We ran HSE03 on a sheet of GeBi2Te4 in R-3m (2 layers) and found that its ionization potential is 5.09 eV.
When ZnSiAsBi in R3m is calculated with PBEsol, the volume is 25.6 Å³ per atom.
We ran PBEsol+D3(BJ) on SnSb₂Se₂Te₂ in R3m (remark: doubtful: it includes the strain energy of another functional's geometry) and found that its formation energy is -0.26 eV per atom.
We ran optB86b-vdW on B₃N₂P in P3m1 and found that its density of states within about 0.4 eV of the Fermi level is 0.029 states/eV per atom.
We ran PBE on rhombohedral barium metatitanate and found that its theoretical band gap is 2.37 eV. Experiment gives BaTiO3 (phase not stated) a band gap of 3.41 eV (polycrystal, thermal gap extrapolated to 0 K from high-temperature redox enthalpies, high-temperature equilibrium conductivity).
When a neutral Geᵢ center in ordered Ge₀.₈Si₀.₂ in Imm2 (cell size N_atoms = 30) is calculated with HSE06, the theoretical widest gap near the Fermi level is 0.545 eV. In the lab, undoped Ge0.8Si0.2 (diamond, random alloy, Fd-3m) shows a band gap of 0.85 eV (300 K).
When a neutral V_Cd center in zinc-blende cadmium(II) selenide (cell size N_atoms = 32) is calculated with PBE+D3 (remark: doubtful), the net spin moment of the cell is 0.498 μB and the largest spin moment on one atom is 0.033 μB.
We ran PW91 on the (11-20) surface of MnFe3 in P-6m2 (7.3 Å film) (remark: doubtful: it includes the strain energy of another functional's geometry) and found that its surface energy is 3.92 J/m².
When the intermetallic Cr₃MnGaAl(110) surface in P4mm (8.2 Å thick film) is calculated with LDA (remark: doubtful), the density of states within about 0.2 eV of the Fermi level is 0.806 states/eV per atom.
When In₂TaVO₈ (indium tantalum vanadium oxide) in Amm2 is calculated with AM05, the theoretical band gap is 3.29 eV.
When Bi2O2Se in I4/mmm is calculated with r2SCAN, the theoretical widest gap near the Fermi level is 0.819 eV and the theoretical gap between filled and empty levels is 0.819 eV.
We ran PBE on Pt (platinum) in Fm3̄m and found that its density of states within about 0.2 eV of the Fermi level is 1.883 states/eV per atom and its mean Fermi velocity is 4.063 10⁵ m/s.
When the Ruddlesden-Popper barium orthoplumbate(001) surface (13.3 Å thick film) is calculated with PBEsol, the mean distance to the nearest neighbour is 2.301 Å, the distance between the film's outermost nuclei is 10.87 Å and the shortest distance between two atoms is 2.120 Å.
When the half-Heusler lithium zinc phosphide(110) surface (10.2 Å thick film) is calculated with PBE, the ionization potential is 4.15 eV.
We ran PBEsol on a Bi_Co center in CoNi₂S₄ (cobalt nickel sulfide) in Fddd (substitution level 1/4) and found that its lattice constant a is 9.450 Å, its lattice constant b is 9.450 Å, its lattice constant c is 9.575 Å, its mean distance from the doped site to its 4 nearest neighbours is 2.557 Å and its change in volume per atom is 8.348 %.
When IrCoSi₂ (iridium cobalt silicide) in P2₁ is calculated with PET-OMat-S (machine-learned potential), the volume is 12.3 Å³ per atom.